crystal  symmetry  case  experiment  theory  remark  result
surface step NH3* + O* → NH2* + OH* on the (10-11) face of ruthenium  -  -  -  optB88-vdW//rev-vdW-DF2  not checked against measurements  reaction energy relative to isolated adsorbed species, without coadsorbate interactions 0.14 eV
interstitial H in amorphous Ga-Zn oxide (Ga:Zn = 2:1)  -  168-atom sample no. 1  -  HSE06 + transition-state theory with r²SCAN prefactors  a learned potential made the glass; the activation energy is too high, to judge by measurements  log10 of the defect diffusion coefficient in cm²/s for charge state +1 at 100 °C -16.6; log10 of the defect diffusion coefficient in cm²/s for charge state +1 at 200 °C -13.3; log10 of the defect diffusion coefficient in cm²/s for charge state +1 at 300 °C -11.2; log10 of the defect diffusion coefficient in cm²/s for charge state +1 at 400 °C -9.7
a-In–Ga–Zn–O with cation ratio In:Ga:Zn = 2:1:2  -  O atom (bonded to 2 In and 2 Zn; 3.19 Å from the defect) at an O vacancy holding one H (charge +1; as H on metal; the missing O was bonded to 2 In and 2 Zn; nearest metals In at 2.1 Å, In at 2.3 Å, Zn at 2.5 Å, Zn at 3.1 Å and In at 3.7 Å)  -  LAK on r²SCAN geometries  such values missed their lab check; a learned potential made the glass  electric quadrupole coupling constant C_Q of the O-17 nucleus 2.09 MHz
Cu2O(100) with a bridging OH density of 5.6 nm⁻², as a model of the native oxide on Cu  -  reaction O-H* + RuCpEt(CO)2 → O-Ru(C5H5)(CO)2* + C2H6 (RuCpEt(CO)2 = dicarbonyl(cyclopentadienyl)(ethyl)ruthenium), 10 Pa gas pressure, 1.43 nm² cell  -  transition-state theory on r²SCAN+rVV10  this method missed its lab check on sticking probabilities; with estimated vibrations  log10 of the net rate per site in s⁻¹ at 150 °C, for this reaction in the absence of competing ones -12.6; log10 of the net rate per site in s⁻¹ at 250 °C, for this reaction in the absence of competing ones -10.6; log10 of the net rate per site in s⁻¹ at 350 °C, for this reaction in the absence of competing ones -9.2; log10 of the net rate per site in s⁻¹ at 450 °C, for this reaction in the absence of competing ones -8.1
an isolated pair of neutral He and Sr atoms  -  lowest electronic state found, relative to the separate atoms  -  scalar-relativistic PBE0  not checked against measurements  interatomic potential energy U(r) at r = 3.5 Å 0.063 eV; interatomic potential energy U(r) at r = 3.75 Å 0.036 eV
wurtzite gallium mononitride  -  fluorine-fluorine pair (F_{N}–F_{N}), in the q = +2 charge state  -  DFT-r2SCAN  such values missed their lab check  initial-state N 1s core-level shift ΔEB with respect to the perfect crystal for the atom at 4.9 Å from the defect centre 0.74 eV
gas-phase reaction PdCp(allyl) → Pd(allyl) + Cp  -  -  -  a collision-limit estimate on PBE0-D3(BJ)  not checked against measurements  common logarithm of an upper bound on the high-pressure-limit rate constant in s⁻¹ at 200 °C -13.3; common logarithm of an upper bound on the high-pressure-limit rate constant in s⁻¹ at 300 °C -7.3; common logarithm of an upper bound on the high-pressure-limit rate constant in s⁻¹ at 400 °C -3.2
C substituting for one Ta atom at a depth of 4.2 Å in Si-terminated TaSi2(10-12)  -  C shifts off the site during geometry optimization  -  rev-vdW-DF2  a host atom moved far off its site; metastable, as the impurity lies lower away from the site  C height above the topmost atoms of the clean surface -2.92 Å; Δr(C) relative to the lattice site 1.45 Å; C–Si nearest-neighbour distance 1.89 Å; C–Ta nearest-neighbour distance 2.04 Å; C Bader charge -2.13 e; maximal displacement magnitude among host atoms 1.26 Å
Si(001)-(2×1):Br surface, apart from the reacting sites  -  reaction SiH2Cl2(g) → SiHCl2* + H* (dissociative adsorption) at the two atoms of one dimer (bare Si and bare Si), A = 2.36 nm² per surface cell  -  r²SCAN+rVV10  -  ZPE correction to the activation barrier, relative to the adsorbed state -0.03 eV; ΔE_ZPE of the TS with respect to the separated reactants -0.01 eV; ZPE contribution to the adsorption energy of the precursor state before reaction 0.02 eV; ZPE correction to the reaction energy, separated reactants → product 0.03 eV
individual Cu adatom on a one-atom-thick Rh overlayer lattice-matched to its Cu(111) substrate  -  -  -  DFT-PBEsol  not checked against measurements; the added element's arrangement is assumed  Ed (hopping, easiest direction) 0.075 eV
fluorinated m-HfO2(-111) with 18.3 F/nm²  -  reaction Hf(CH3COO)* + F* + CH3COOH(g) → Hf(CH3COO)2* + HF(g) at a top Hf atom (originally bonded to already come out onto the surface, 6.3 Å from its site, and has 6 F), reconstructed surface, 1.31 nm² cell  -  ωB97M-V//r²SCAN+rVV10  not checked against measurements; a state may be metastable; crowded by its periodic images; the surface has many rebuilt forms, and lower ones may exist; the surface is metastable, as it has a lower form  energy change on ligand uptake -0.58 eV
amorphous phase of InGaZnO4 (270 K/ps quench)  -  O atom (neighbours Ga at 1.80 Å (which has 4 O), Zn at 1.94 Å (4 O), In at 2.12 Å (5 O)), defect-free quenched configuration #2, spectral broadening 1 eV, measured ZnO peak used as the energy calibration standard  -  LAK with a full core hole on r²SCAN geometries  such values missed their lab check; a learned potential made the glass  rising-edge energy at 0.25 Mb in the O K-edge absorption spectrum 531.74 eV; E_centroid (O K-edge XAS, 528–548 eV) 538.60 eV; position of the 1st of 4 absorption peaks at the O K edge 534.1 eV; O K-edge photoabsorption peak location (no. 2 of 4) 537.5 eV; energy of the 3rd of 4 peaks in the O K-edge XAS spectrum 541.9 eV; photon energy of the 4th of 4 absorption maxima at the oxygen K edge 543.8 eV
combined attack of HF(aq) and H3O⁺(aq) that cleaves the Si–N bond in silicon nitride modeled as the cluster Si(NH2)(OH)2-N(SiH3)2  -  1 M pre-complexed etchant, +3 explicit H2O, associative route  -  ωB97M-V/C-PCM//B3LYP-D4  this method missed its lab check; probably overstates the barrier, as another protonated group would leave first; ωB97M-V's Si-N barriers are far below those from measured etch rates  Δ‡G at 25 °C (greatest increase from the reactants or any preceding local minimum) 33.8 kJ/mol; log10 k (Eyring, per bond, k in s⁻¹, 25 °C, 1 M preassociated etchant) 6.9
bare W(100) surface  -  one impact of a neutral 25 eV He atom, incident along the normal, on a line that passes 1.29 Å from W at the top and 1.64 Å from W at the top, slab at 0 K  -  r²SCAN molecular dynamics  one trajectory, not a mean  kinetic energy of the atoms remaining in or on the target in the last MD frame (128 fs) 3.14 eV; change in potential energy ΔU at the end of the trajectory, t = 128 fs 1.81 eV; energy lost to the surrounding solid (modeled as damping) by the end of the simulation at 128 fs 0.17 eV
LaRu2Ge2  I4/mmm  -  a = 4.314, c = 10.129 Å (polycrystal, X-ray diffraction)  DFT-r2SCAN  -  lattice parameter along the a axis 4.308 Å; cell length c 10.141 Å
wurtzite AlN(0001) film sandwiched between Ti-terminated TiN(111) electrodes under short-circuit conditions  -  6 cation layers thick, rock-salt TiN strained to match the film, abrupt interfaces, single domain  -  LDA on r²SCAN+rVV10 geometries  the same calculation in r2SCAN+rVV10 missed its lab check; the film is so thin that its interfaces distort its middle; sensitive to spin; includes any change in the interface's bonding  Φn(P away from electrode) − Φn(P toward electrode) -0.21 eV
low quartz (silicon(IV) oxide)  -  fluorine-germanium pair (F_{i}–Ge_{Si}), in the q = -1 charge state  -  DFT-r2SCAN  -  Q_O (Bader, single atom at r = 3.2 Å from the defect centre) -1.63 e; Q_Si (Bader, single atom at r = 3.4 Å from the defect centre) 3.27 e; Q_O (Bader, single atom at r = 3.6 Å from the defect centre) -1.63 e; Q_O (Bader, single atom at r = 3.8 Å from the defect centre) -1.63 e; Q_Si (Bader, single atom at r = 4.0 Å from the defect centre) 3.25 e
cleavage of the Si-O bond in Si(SiH3)3-OH (Si cluster model) by aqueous H3PO4  -  3 additional explicit water molecules, 1 M etchant, direct pathway without adduct formation  -  PBE0-D3(BJ)/SMD//B3LYP-D4  this method missed its lab check; the change with temperature is unreliable  base-10 logarithm of the per-bond Eyring rate in s⁻¹ at 80 °C and an etchant concentration of 1 mol L⁻¹ 2.4; base-10 logarithm of the per-bond Eyring rate in s⁻¹ at 160 °C and an etchant concentration of 1 mol L⁻¹ 2.6
gas-phase reaction Ge(NMe2)4 + NH3 → Ge(NH2)(NMe2)3 + HNMe2  -  -  -  ωB97M(2)//PBE0-D3(BJ)  not checked against measurements  ΔrH(298 K) 5.1 kJ/mol
loss of one H atom from adsorbed CHCHC to the surface, forming CCHC* and H*, on Al-terminated Al3Ti(110)  -  -  -  optB88-vdW//rev-vdW-DF2  not checked against measurements  reaction energy relative to isolated adsorbed species, without coadsorbate interactions 0.20 eV
gaseous PMe2(SMe)  -  name: (methanethiolato)dimethylphosphine  -  ωB97M-V//ωB97X-D3(BJ)  the ion is at best metastable  P 3p contribution to the orbital occupied by the extra electron at the optimized anion geometry 57 %; S 3p contribution to the orbital occupied by the extra electron at the optimized anion geometry 32 %; H 1s contribution to the orbital occupied by the extra electron at the optimized anion geometry 6 %; root-mean-square (RMS) radius of the orbital occupied by the extra electron in the geometry-optimized anion 2.3 Å
CoSi2 (cobalt disilicide)  Fm-3m  molybdenum interstitial  -  DFT-r2SCAN  -  Ω_rel (supercell size: 192 sites) 13.8 Å3; nearest defect atom–Si distance 2.47 Å; Bader charge of the Mo defect atom 0.28 e
wurtzite AlN with In on 33.3% of the cation sites  -  (0001) film at -2% biaxial strain, one quasi-random Al32In16N48 cell, single domain  -  DFT-PBEsol  not checked against measurements  e33 0.99 C/m²; e31 -0.73 C/m²; e15 -0.52 C/m²; effective piezoelectric stress coefficient e31,f of a clamped film -1.02 C/m²
Os (osmium)  P6_3/mmc  unsupported (0001) film with a thickness of 1.51 nm, made, 7-layer slab  -  PBEsol + non-self-consistent spin-orbit coupling on rescaled r²SCAN geometries  -  density of states at the Fermi level 0.737 states/(eV atom)